First-principles data

HSE06 run on C2GeNb4Si [P-6m2, #187], (11-20) slab, 8.0 Å slab finished: calculated bandgap energy = 0.00 eV
PBEsol run on In8Sn3 [C2/m, #12], (110) slab, 8.7 Å slab finished: calculated bandgap energy = 0.00 eV
r2SCAN+SOC run on NbRh3 [Pm-3m, #221], (111) slab, 8.9 Å slab finished: calculated bandgap energy = 0.00 eV
HSE12 run on Cd2Co6Si3Zn [Cmmm, #65] finished: calculated bandgap energy = 0.00 eV
r2SCAN run on CsF5Pb2 [I4/mmm, #139], (100) slab, 4.7 Å slab (remark: doubtful: the cells may differ in a second way, such as a distortion that only some of them made, so their differences needn't come from the stated change) finished: calculated bandgap energy = 5.38 eV
HSE06 run on As2MgPd7Sb2 [C2/m, #12], (001) slab, 15.0 Å slab finished: calculated bandgap energy = 0.00 eV
HSE06 run on GaIrY [Pnma, #62], (001) slab, 3.8 Å slab finished: calculated bandgap energy = 0.00 eV
PBEsol run on α-PbO2-type GeO2 finished: calculated bandgap energy = 1.90 eV [measured: GeO2 (rutile, P42/mnm): band gap = 4.68 eV (10 K, optical absorption)]
HSE06 run on Mn2RuSn [F-43m, #216], (110) slab, 8.6 Å slab finished: calculated bandgap energy = 0.00 eV
revM06 run on ThPbBr6 [P-31c] finished: calculated bandgap energy = 5.70 eV
HSE06 run on Au4Ga2Y3 [C2/m, #12] finished: calculated bandgap energy = 0.00 eV
r2SCAN+D4 run on Cs2I6Th [P-3m1, #164], (0001) slab, 13.7 Å slab finished: calculated bandgap energy = 3.53 eV
PBEsol run on AgBr4Cs5 [I4/mmm, #139], (110) slab, 3.6 Å slab finished: calculated bandgap energy = 2.28 eV
rev-vdW-DF2 run on TaTi3 [Imm2, #44], (100) slab, 4.2 Å slab finished: calculated bandgap energy = 0.00 eV [measured: bulk TaTi3 (phase not stated): band gap = 0 eV (a metal, no gap)]
HSE06 run on As3BrHg2 [C2/c, #15] finished: calculated bandgap energy = 1.48 eV
vdW-DF3-opt2 run on GeNiV [P2_1/m, #11] finished: calculated bandgap energy = 0.00 eV
PBEsol run on CoFeTaTi [F-43m, #216], (110) slab, 8.4 Å slab finished: calculated bandgap energy = 0.00 eV
HSE06 run on Rh2Sb [Pnma, #62] finished: calculated bandgap energy = 0.00 eV
HISS run on CaSb [P63/mmc], (10-10) surface, 16.4 Å film (remark: doubtful: the gap is so narrow that the bands may be crossed or inverted) finished: calculated bandgap energy = 0.12 eV
HSE06 run on CaO4Y2 [Fd-3m, #227] finished: calculated bandgap energy = 5.81 eV
WC run on MgHgTe2 [Pmn21] finished: calculated bandgap energy = 0.69 eV
HSE06 run on AlCuMo2Ru4 [R-3m, #166], (11-20) slab, 10.6 Å slab finished: calculated bandgap energy = 0.00 eV
HSE06 run on GeTa2 [I4/mcm, #140], (101) slab, 6.0 Å slab finished: calculated bandgap energy = 0.00 eV [measured: bulk GeTa2 (phase not stated): band gap = 0 eV (a metal, no gap)]
GW (G₀W₀@PBEsol) run on SeSr6Te5 [C2/m, #12], (010) slab, 6.9 Å slab finished: calculated bandgap energy = 2.51 eV
HSE06 run on AlAsB2P2 [C2, #5] finished: calculated bandgap energy = 1.27 eV
HSE06 run on HfPtRuSi2 [I-4m2, #119] finished: calculated bandgap energy = 0.00 eV
HISS run on Si6V2W [C222, #21], (001) slab, 19.1 Å slab finished: calculated bandgap energy = 0.00 eV
PBEsol+DMFT run on Co3NiPt4 [I4/mmm, #139] finished: calculated bandgap energy = 0.00 eV
GAM run on CoRh2W, (100)-oriented slab, ~8 Å slab cut parallel to {0001} of the hexagonal parent structure, with Mo occupying the outermost Co sites finished: calculated bandgap energy = 0.00 eV
HSE06 run on As2HfMg [R-3m, #166], (10-10) slab, 5.5 Å slab (remark: doubtful: the k-mesh, or the interpolation on it, may be too coarse) finished: calculated bandgap energy = 0.54 eV
HSE06 run on Ge2RuZr2 [P4/mbm, #127] finished: calculated bandgap energy = 0.00 eV
HISS+SOC run on FeMoV2 [Fm-3m, #225], (110) slab, 4.1 Å slab finished: calculated bandgap energy = 0.00 eV